At the HISS level, YV2Ga2 (I4/mmm, no. 139) (at 15 GPa) shows a calculated band gap E_g of 0.00 eV.

At the HISS level, RuAg4 (R-3m) (on the lattice of RuPt4) shows a calculated band gap E_g of 0.00 eV.

Measurements on CuI (F-43m) find a band gap of 2.95 eV. At the DFT (r2SCAN) level, γ-CuI (F-43m) shows a calculated band gap E_g of 1.67 eV.

According to DFT (r2SCAN), ordered Ti4FeZn0.5Cd0.5 (I4/mmm, no. 139) (-0.75% uniaxial strain along [001]) has a calculated band gap E_g of 0.00 eV.

At the HSEsol level, In2BiSbSe4 (P2/m, no. 10) (+1.6% biaxial strain in the (001) plane) shows a calculated band gap E_g of 0.00 eV.

At the hybrid DFT (HSE06) level, KZnSb (P6_3/mmc, no. 194) shows a calculated band gap E_g of 1.24 eV.

According to hybrid DFT (HSE06), ordered Mg0.5Hg0.5Se (I-42d, no. 122) (+1% uniaxial strain along [001]) has a calculated band gap E_g of 1.66 eV.

At the hybrid DFT (HSE06) level, BaSrBiF (P4/nmm, no. 129) shows a calculated band gap E_g of 1.29 eV.

According to DD-RSH-CAM, Mg2SSe (P-4m2) has a calculated band gap E_g of 4.57 eV.

According to HISS+SOC, RbCsAg3AuP2 (Cm, no. 8) has a calculated band gap E_g of 1.67 eV.

At the DFT (r2SCAN) level, VAu (Pmma, no. 51) shows a calculated band gap E_g of 0.00 eV.

At the DFT (PBEsol) level, Cd5Sn3Se8 (R-3m, no. 166) (+1.5% biaxial strain in the (0001) plane) shows a calculated band gap E_g of 0.00 eV.

At the r2SCAN+SOC level, ScCuZn2 (Fm-3m, no. 225) shows a calculated band gap E_g of 0.00 eV.

Experimentally, CdGa2Se4 (defect chalcopyrite, I-4) has a band gap of 2.43 eV (298 K). At the GW (G0W0@r2SCAN) level, CdGa2Se4 (P-42m) shows a calculated band gap E_g of 2.25 eV.

According to WC, Ti2VSi3 (Amm2, no. 38) has a calculated band gap E_g of 0.00 eV.

According to hybrid DFT (HSE06), Ag2BiGaS4 (I-4, no. 82) (on the lattice of Ag2BiGaSe4) has a calculated band gap E_g of 2.24 eV.

At the DSH level, AgAlSnTe4 (I-4, no. 82) shows a calculated band gap E_g of 1.48 eV.

Measurements on InCuSe2 (phase not stated) find a band gap of 1.01 eV (300 K, slightly Cu-poor, about 23% Cu). According to rev-vdW-DF2, InCuSe2 (R-3m, no. 166) has a calculated band gap E_g of 0.00 eV.

Experimentally, GaAs (F-43m) has a band gap of 1.42 eV (300 K, bulk). At the DFT (r2SCAN) level, zinc-blende GaAs (F-43m, no. 216) shows a calculated band gap E_g of 0.94 eV.

According to hybrid DFT (HSE06), ordered Mg0.5Hg0.25Zn0.25Se (P3m1, no. 156) has a calculated band gap E_g of 1.54 eV.

According to hybrid DFT (HSE06), ordered Na1.5Li0.5SrO2 (Cm, no. 8) (+2% biaxial strain in the (100) plane, other dimensions held) has a calculated band gap E_g of 4.20 eV.

In the lab, unstrained GeBi4Te7 (P-3m1) shows a band gap of 0.21 eV (powder, temperature dependence of resistivity in the intrinsic region). According to hybrid DFT (HSE06), GeBi4Te7 (P-3m1) (-2.4% uniaxial strain along [11-20]) has a calculated band gap E_g of 0.93 eV.

At the SCAN level, ordered CdSnAs0.5Sb1.5 (C2, no. 5) shows a calculated band gap E_g of 0.00 eV.

According to hybrid DFT (HSE06), PbSnSSe (R3m) (-3% biaxial strain in the (0001) plane) has a calculated band gap E_g of 0.00 eV.